Simulation summary

Task: estimate the DFT-PBEsol result for triclinic K2Sn4Se5S3 (No. 1).
Answer: atomic volume 30.8 Å³ per atom

Task: estimate the DFT (LDA) result for Cu2FeSnS4 (I-42m) (remark: not the ground state).
Answer: atomic volume 18.7 Å³ per atom
As measured, Cu2FeSnS4 (I-42m) has a volume of 19.91 Å³/atom (diffraction).

Task: estimate the DFT-PBEsol result for Sc2TaC2 (C2/c).
Answer: atomic volume 14.2 Å³ per atom

Task: estimate the rVV10 result for monoclinic PtSnNb2S8 (No. 6).
Answer: atomic volume 20.9 Å³ per atom

Q: What does hybrid DFT (HSE06) give for triclinic La5InSc2O12 (No. 1)?
A: The atomic volume is 15.8 Å³ per atom.

Q: What does PET-OMAD-S (machine-learned potential) give for orthorhombic Ir3PtB8 (No. 42)?
A: The atomic volume is 9.5 Å³ per atom.

Task: estimate the DFT-PBEsol result for monoclinic RhNi3Cu3 (No. 8).
Answer: atomic volume 11.4 Å³ per atom

Q: What does r²SCAN+rVV10 give for monoclinic Sc2In2GaN5 (No. 12)?
A: The atomic volume is 11.4 Å³ per atom.

Q: What does DFT-PBEsol give for monoclinic YScO4 (No. 8)?
A: The atomic volume is 11.5 Å³ per atom.

Task: estimate the DFT-PBEsol result for triclinic La3RhC4 (No. 2).
Answer: atomic volume 17.2 Å³ per atom

Task: estimate the SOGGA result for Mg5RhCu (C2/m).
Answer: atomic volume 18.7 Å³ per atom

Task: estimate the rVV10 result for W2S3Se (Pc).
Answer: atomic volume 19.3 Å³ per atom

Task: estimate the DFT (r2SCAN) result for monoclinic Sc2Ni3SnGe (No. 6).
Answer: atomic volume 15.8 Å³ per atom

Q: What does DFT (r2SCAN) give for tetragonal TbCuSb2 (No. 129)?
A: The atomic volume is 22.9 Å³ per atom.
In the lab, TbCuSb2 (P4/nmm) shows a volume of 22.33 Å³/atom (diffraction).

Q: What does PET-OMat-S (machine-learned potential) give for monoclinic K2Rh2Se3S (No. 8)?
A: The atomic volume is 22.9 Å³ per atom.

Q: What does DFT (r2SCAN) give for tetragonal CrCoIr2 (No. 123) (remark: doubtful)?
A: The atomic volume is 13.2 Å³ per atom.